Simulation summary

formula  space group  case  observed  theory  remark  result
Li3LaSb2  P-3m1  -  -  HSE06  -  volume 23 Å³ per atom
Na3InI2Cl4  P-1  +3% biaxial strain in the (001) plane  -  HSE06  without LO-TO splitting  highest zone-center phonon 216 cm⁻¹
Ti2NSb  P63/mmc  -  -  r2SCAN  -  density 6.626 g/cm³; mean distance to the nearest neighbour 2.313 Å; lattice constant a 3.254 Å; lattice constant c 12.65 Å; mean distance from the Sb site to its 6 nearest neighbours 2.865 Å
Ba3InO  Pm-3m  -  -  PBEsol  -  formation energy -1.3 eV per atom
Ti3Te  Cmcm  -  -  PBEsol  -  volume 18 Å³ per atom
PtRu  R-3m  -  -  HSE06  -  theoretical band gap 0.0 eV
KTlI2  R3m  -  -  r2SCAN  -  lattice constant a 4.874 Å; lattice constant c 26.05 Å; density 4.623 g/cm³; mean distance to the nearest neighbour 3.541 Å; shortest distance from Tl to its first shell of neighbours 3.530 Å; longest distance from Tl to its first shell of neighbours 3.543 Å
zirconium disulfide (ZrS2)  P6_3mc  -  -  r2SCAN+rVV10  -  lowest optical phonon at the zone centre (negative if imaginary) 23.69 cm⁻¹
Zr3Se4Te2  P3m1  -  -  optPBE-vdW  -  volume 28 Å³ per atom
BaTaP2  R-3m  -  -  HSE06  -  lowest optical phonon at the zone centre (negative if imaginary) 78.95 cm⁻¹
CuAu-ordered copper aluminum disulfide  -  at 3 GPa  CuAlS2 (I-42d) at ambient pressure: volume = 18.38 Å³/atom (diffraction)  AM05  -  volume 18 Å³ per atom
Ni3Pb  Pm-3m  on the lattice of Pt3Pb  -  HISS  -  theoretical band gap 0.0 eV
MgZn5S2Te4  P3m1  -  -  MACE-MPA-0 (machine-learned potential)  -  shear modulus (Hill average) 18.18 GPa; Young's modulus (Hill average) 47.94 GPa; elastic constant C11 69.96 GPa; elastic constant C12 31.64 GPa; elastic constant C13 25.44 GPa; elastic constant C33 92.56 GPa
TaMoPd2  Cmmm  -  -  PBEsol  -  lowest optical phonon at the zone centre (negative if imaginary) 71.81 cm⁻¹; electron-phonon coupling constant λ 0.402; electrons' mean free path at 300 K 6.734 nm
Ta4CN3  Pmm2  -  -  PBEsol  -  volume 11 Å³ per atom
Sr2CAs2BrI  Cm  -  -  r2SCAN  -  volume 33 Å³ per atom
Ba2PdCu  Amm2  -  -  PBEsol  -  theoretical band gap 0.0 eV
NbCu  P4/mmm  -  -  PBEsol  -  resistivity times mean free path, ρλ (mean over directions) 5.642 10⁻¹⁶ Ω m²; resistivity times mean free path, ρλ (in the basal plane) 4.535 10⁻¹⁶ Ω m²; resistivity times mean free path, ρλ (along c) 11.03 10⁻¹⁶ Ω m²; Poisson's ratio (Hill average) 0.350; longitudinal speed of sound in a polycrystal 5.405 km/s; transverse speed of sound in a polycrystal 2.595 km/s
Sc3Ru2Tl  P4/mmm  -  -  r2SCAN  -  density 8.118 g/cm³; mean distance to the nearest neighbour 2.812 Å; lattice constant a 3.281 Å; lattice constant c 10.29 Å; mean distance from the Tl site to its 14 nearest neighbours 3.226 Å
Li3VS2Se2  Cmm2  -  -  HSE06  -  theoretical band gap 2.7 eV
Cs3CuF6  P-1  at 4 GPa  -  r2SCAN  -  magnetic moment 0.2 μB per atom
BaCu2Si  P6_3/mmc  -  -  LDA  -  volume 20 Å³ per atom
Al2Si  P4/nmm  -  -  vdW-DF3-opt1  -  density of states within about 0.2 eV of the Fermi level 0.406 states/eV per atom
ordered Zn2Sn0.5Ge0.5O4  C2/m  -  -  r2SCAN  doubtful  hole mass (harmonic mean over directions) 1.233 m_e